Calculated properties

Formula  Space group  Case  experimental value  Theory  Remark  Result
Sr$_2$SiS$_4$  Ama2, #40  -  Sr2SiS4 (P21/m): optical gap = 4.35 eV (roughly, the onset of absorption, at an unstated temperature, by diffuse reflectance, on a powder)  r2SCAN meta-GGA  -  calculated largest gap near E$_F$ 3.799 eV; calculated energy separation between the highest filled and lowest empty states 3.799 eV
Ti$_8$Ga$_4$CN$_3$  P$\bar{3}$m1, #164  -  -  DFT-LDA  doubtful: it includes the strain energy of another functional's geometry  formation energy per atom -1.40 eV per atom
NbCo$_3$  R$\bar{3}$m, #166  -  -  SevenNet-l3i5 (machine-learned potential)  -  mean atomic volume 12.1 Å^3/atom
CuAuInAlTe$_4$  I$\bar{4}$, #82  -  -  HSE06 hybrid DFT  -  calculated band gap 0.80 eV
Rb4Al3InBi4H4  P3m1  -  -  HSE06 hybrid DFT  -  formation energy per atom -0.32 eV per atom
SrB$_2$PtO$_6$  R$\bar{3}$, #148  substitutional Ge impurity at the B site, 12.5% Ge  -  HSE06 hybrid DFT  doubtful: the cells may be in different spin or electronic states, so their differences needn't come from the stated change  calculated largest gap near E$_F$ 1.914 eV; calculated energy separation between the highest filled and lowest empty states 1.472 eV
TiMoNi4Si9  Cm  Co substituting for Ni (site 4 of 4), 1 in 12  -  r2SCAN meta-GGA  -  average DOS within approximately ±0.4 eV of the Fermi level 0.355 states/eV per atom
β-K2SO4-type Ba$_2$SiO$_4$  -  substitutional Sb impurity at the Si site, 1 in 4  -  HISS  -  calculated energy separation between the highest filled and lowest empty states 2.333 eV; net μ$_{spin}$ per cell 1 μ_B; maximum spin magnetic moment on a single atom 0.244 μ_B
ScCoNiGe$_2$  I$\bar{4}$m2, #119  -  -  r2SCAN meta-GGA  -  unit-cell edge length a 3.885 Å; lattice parameter c 9.843 Å
VPt2S4Te2  C2/m  sheet, 1 layer  -  MS0  doubtful: it includes the strain energy of another functional's geometry  formation energy per atom -0.42 eV per atom
WSTe  -  neutral missing S atom in a sheet, 36-atom cell  -  HSE06 hybrid DFT  -  ionisation energy 5.26 eV
CaPt$_4$Au$_8$  C2/m, #12  neutral missing Au atom (next to 5 Au, 1 Ca and 4 Pt), 26-atom cell, from the pure elements  -  GGA-PBEsol  -  energy of formation 0.80 eV
AuCu$_5$Sn$_4$Bi$_2$  P3m1, #156  neutral missing Bi atom (next to 6 Cu), 36-atom cell  -  HSE06 hybrid DFT  -  average DOS within approximately ±0.4 eV of the Fermi level 0.324 states/eV per atom
Ti$_6$Ta$_2$Mo (0001)  P$\bar{3}$, #147  8.4 Å film  -  GGA-PBEsol  -  work function 3.39 eV
AgHg$_2$I$_5$  P1, #1  neutral I interstitial, 32-atom cell  -  GGA-PBEsol  -  net μ$_{spin}$ per cell 1 μ_B; maximum spin magnetic moment on a single atom 0.185 μ_B
ZrTa$_2$N (100)  P4/nmm, #129  8.2 Å film  -  GGA-PBEsol  -  calculated band gap 0.00 eV